| Formula | Space group | System | measured | Functional | Remark | Result |
|---|---|---|---|---|---|---|
| Ca3GeSe4 | Pm-3m | - | - | DFT (PBEsol) | - | E_f -1.56 eV atom⁻¹ |
| Co6Cu | R-3m | biaxially strained by +2% in the (0001) plane | - | WC | - | magnetization M 1.38 μB per atom |
| FeNa4O3 | Cc | uniaxial strain ε = -1% along [001] | FeNa4O3 (Cc): a = 10.967, b = 5.82, c = 8.224 Å (diffraction, on the paper's own axes); unstrained FeNa4O3 (Cc): density 2.75 g/cm³ (single crystal) | DFT (r2SCAN) | - | lattice constant a 10.84 angstrom; b-axis lattice constant 5.771 angstrom; lattice parameter c 8.109 angstrom; density ρ 2.801 g/cm^3; avg. NN distance rNN 2.071 angstrom; d_min(Fe–first shell) 1.859 angstrom |
| ordered In0.25Ga0.75N | P3m1 | biaxially strained by +0.5% in the (0001) plane | In0.25Ga0.75N (alloy, wurtzite, P63mc): band gap 2.71 eV (film, spectroscopic ellipsometry) | GW (G0W0@PBE) | - | theoretical lowest direct band-gap energy E_dir 1.225 eV |
| HfS2 | - | sheet | - | HSEsol | - | electron affinity (EA) 4.97 eV |
| Co3Pt3Fe2 | R3m | - | - | MACE-MPA-0 (machine-learned potential) | - | bulk modulus 192 GPa |
| F4HgRb2 | I4/mmm | - | - | DFT (PBEsol) | - | theoretical lowest direct band-gap energy E_dir 3.465 eV |
| La3Al3N2O6 | Cm | -1.2% uniaxial strain along [001] | - | DFT (PBEsol) | - | V/N 14.8 A^3/atom |
| Ge2Si | I-4m2 | - | - | GFN1-xTB (tight binding) | - | V/N 23.5 A^3/atom |
| ordered Sr0.5Ca0.5ZrO3 | P4/mmm | - | - | DFT (LDA) | doubtful | hole effective mass (harmonic mean over directions) 1.242 m0 |
| MoReTe4 | Cm | - | - | optB88-vdW | - | frequency of the lowest Γ-point optical mode (negative values denote imaginary frequencies) 82.08 cm⁻¹ |
| monoclinic AlNbO4 | C2/m | +0.5% uniaxial strain along [001] | - | DFT (PBEsol) | - | V/N 11.8 A^3/atom |
| Ti5Co11 | P4mm | - | - | MEAM (force field) | - | bulk modulus 183 GPa |
| CuPb2Sn2 | Ccc2 | cell parameters taken from AuPb2Sn2 | - | DFT (r2SCAN) | - | avg. NN distance rNN 2.882 angstrom; average distance from the Cu site to its 8 nearest neighbors 2.896 angstrom |
| ordered Mg0.5Zn0.5HfO3 | R3 | - | - | DFT (PBE) | doubtful | V/N 11.9 A^3/atom |
| L10 RhTi | - | biaxially strained by -2% in the (110) plane | - | LDA+SOC | - | density of states within about 0.2 eV of the Fermi energy 1.269 states/eV per atom; Fermi-surface average of vF 3.482 10⁵ m/s |
| BaYMn2O5 | P4/mmm | -1.2% uniaxial strain along [001] | unstrained BaYMn2O5 (P4/nmm): saturation moment per atom 0.1056 μB (powder, magnetization) | BLYP | not the ground state | magnetization M 0.82 μB per atom |
| RuTi | P4/nmm | cell parameters taken from TiCu | - | DFT (r2SCAN) | - | density of states within about 0.2 eV of the Fermi energy 0.748 states/eV per atom; Fermi-surface average of vF 3.618 10⁵ m/s |
| YSc2Al2N5 | R3m | - | - | MACE-MPA-0+D3(BJ) (machine-learned potential) | - | elastic modulus C44 135.8 GPa; Voigt-Reuss-Hill Poisson ratio ν_VRH 0.238; longitudinal wave velocity of the polycrystalline aggregate 9.074 km/s; isotropic aggregate VS 5.321 km/s; Debye temperature ΘD from the average sound velocity 798.5 K |
| Ag4CoO3 | Cc | - | - | PBE+U | - | lattice constant a 10.92 angstrom; b-axis lattice constant 5.757 angstrom; lattice parameter c 8.514 angstrom; β (conventional cell) 115.9 ° |
| ordered In0.5Al0.5As0.5Sb0.5 | R3m | - | - | SevenNet-0 (machine-learned potential) | - | E_f -0.25 eV atom⁻¹ |
| MnBi2Te4 | - | sheet, -0.8% biaxial strain in its plane | - | SevenNet-0 (machine-learned potential) | - | E(ε) − E(0) 0.695 meV atom⁻¹; mean in-plane 2D stress (positive = tensile) -0.610 N/m |
| HgSnZn2 | F-43m | 3 GPa | - | DFT (PBEsol) | - | V/N 19.4 A^3/atom |
| β-Si2Sr | I41/amd | - | volume 22.63 Å³/atom (diffraction) | RPBE | - | V/N 23.8 A^3/atom |